Simulation summary

We ran r²SCAN on Ba (Fm-3m) and found that its volume is 67.6 Å³/atom. In the lab, Ba (Im-3m) shows a volume of 62.50 Å³/atom (5 K, diffraction).

When In2SeS (Pm) (Pm order with 50% unlike pairs) is calculated with PBE+D3(BJ), the enthalpy of formation is -0.53 eV per atom.

When MgZnO2 (P3m1) (under biaxial strain of +0.8% in the (0001) plane) is calculated with GGA-PBE, the perpendicular strain ε⊥ along the (0001) normal is -0.840 %.

We ran GGA-PBE on CuBiS2 (Pnma) (uniaxial strain ε = -3% along [100]) and found that its first-shell Bi bond distance (max.) is 2.688 Å and its mean ε_trans is 0.788 %.

We ran LDA on Pt8In2Se (P4/mmm) and found that its near-Fermi-level density of states (DOS, window half-width ≈ 0.4 eV) is 0.435 states/eV per atom.

We ran MACE-MPA-0 (machine-learned potential) on ilmenite zinc metastannate and found that its total energy with respect to the P2/c structure is -130.4 meV/atom.

When Mn2CoNiSb2 (R3m) (+1.6% (11-20) biaxial strain, out-of-plane dimension fixed) is calculated with GGA-PBE, the magnetization M is 1.17 μB/atom.

When barium chloride (P-62m) is calculated with LAK, the direction-averaged hole mass mh (harmonic mean) is 1.204 mₑ.

When Mg7PbSe6Te2 (Amm2) (uniaxial strain ε = +2.4% along [001]) is calculated with GGA-PBEsol, the a-axis lattice constant is 4.291 Å, the lattice parameter b is 17.26 Å, the c lattice constant is 12.67 Å, the density is 3.915 g/cm3, the average nearest-neighbor distance ⟨dNN⟩ is 2.620 Å and the minimum distance from Se to its nearest neighbors is 2.551 Å.

We ran GW (G₀W₀@PBE) on wurtzite indium phosphide and found that its calculated band-gap energy is 1.37 eV. Experiment gives InP (P63mc) a band gap of 1.42 eV (nanostructure, 300 K, photoluminescence).

We ran GGA-PBEsol on BaSrTi2O6 (P4/mmm) (+0.75% biaxial strain in the (100) plane) and found that its strain energy is 1.443 meV/atom and its mean biaxial stress (tension positive) is 2.623 GPa.

We ran GLLB-SC on a freestanding sheet of tin monoxide (remark: doubtful) and found that its effective mass of electrons is 0.59 mₑ.

When Sn3SO6 (Cmcm) (at 2 GPa) is calculated with GGA-PBE, the calculated direct gap Eg,dir is 2.212 eV.

When RuTaO4 (Cmmm) is calculated with SevenNet-0 (machine-learned potential), the lowest zone-centre optic mode frequency (negative when imaginary) is 43.74 cm-1.

When a sheet of Sb2SeTe2 is calculated with r²SCAN (remark: without LO-TO splitting), the highest phonon wavenumber at q = 0 (without LO–TO splitting) is 185 cm-1.

When NbTi3O8 (C2/m) (+2.4% (100) biaxial strain, out-of-plane dimension fixed) is calculated with PET-MAD-S 1.6 (machine-learned potential), the strain energy is 18.53 meV/atom and the mean biaxial stress (tension positive) is 11.00 GPa.

When RuV3O6 (R3m) is calculated with PBEsol+U, the near-Fermi-level density of states (DOS, window half-width ≈ 0.2 eV) is 0.517 states/eV per atom.

When Ga2AlInS6 (Cm) is calculated with GGA-PBE, the density is 3.518 g/cm3, the average nearest-neighbor distance ⟨dNN⟩ is 2.326 Å, the a-axis lattice constant is 17.78 Å, the lattice parameter b is 3.655 Å, the c lattice constant is 7.023 Å and the angle β between the conventional lattice vectors a and c is 101.6 deg.

We ran GFN1-xTB (tight binding) on a freestanding sheet of gallium phosphide and found that its lowest zone-centre optic mode frequency (negative when imaginary) is -62.38 cm-1.

We ran GGA-PBE on ScSbSeTe2 (Imm2) (remark: doubtful: it includes the strain energy of another functional's geometry) and found that its enthalpy of formation is -0.49 eV per atom.

We ran LDA on PbSbO3 (Pm-3m) and found that its near-Fermi-level density of states (DOS, window half-width ≈ 0.2 eV) is 0.152 states/eV per atom.

We ran MACE-MPA-0 (machine-learned potential) on HgTi3 (Pm-3m) and found that its volume is 17.5 Å³/atom. When HgTi3 (Pm-3m) is measured, the volume is 18.07 Å³/atom (diffraction).

When Sc2InGaO6 (P-3m1) is calculated with SevenNet-l3i5 (machine-learned potential) (remark: without LO-TO splitting), the highest phonon wavenumber at q = 0 (without LO–TO splitting) is 599 cm-1.

When Sc2GaN3 (P-3m1) is calculated with HSE03, the calculated direct gap Eg,dir is 2.292 eV.

When BaAl4 (I4/mmm) (at 2 GPa) is calculated with r²SCAN, the calculated band-gap energy is 0.00 eV.

When V3AlO6 (R3) is calculated with PW91, the enthalpy of formation is -2.14 eV per atom.

When Pb2HfTiO6 (P21/c) is calculated with GGA-PBE, the direction-averaged hole mass mh (harmonic mean) is 0.612 mₑ.

When Pb2ZrTiO6 (P4mm) (-1% biaxial strain in the (001) plane) is calculated with revPBE (remark: doubtful: it includes the strain energy of another functional's geometry), the strain energy is -0.393 meV/atom.

When GeBi4Te7 (P-3m1) (at 3 GPa) is calculated with rev-vdW-DF2, the direction-averaged hole mass mh (harmonic mean) is 0.042 mₑ.

When Ge2Sb2Te5 (Cm) is calculated with MACE-MPA-0 (machine-learned potential), the volume is 32.5 Å³/atom.

When Sr2AsF (P4/mmm) is calculated with LDA, the lowest zone-centre optic mode frequency (negative when imaginary) is -26.34 cm-1.

We ran GGA-PBEsol on ZnHgSSe (Pmm2) (-1.5% biaxial strain in the (001) plane) and found that its strain energy is 2.090 meV/atom and its mean biaxial stress (tension positive) is -0.917 GPa.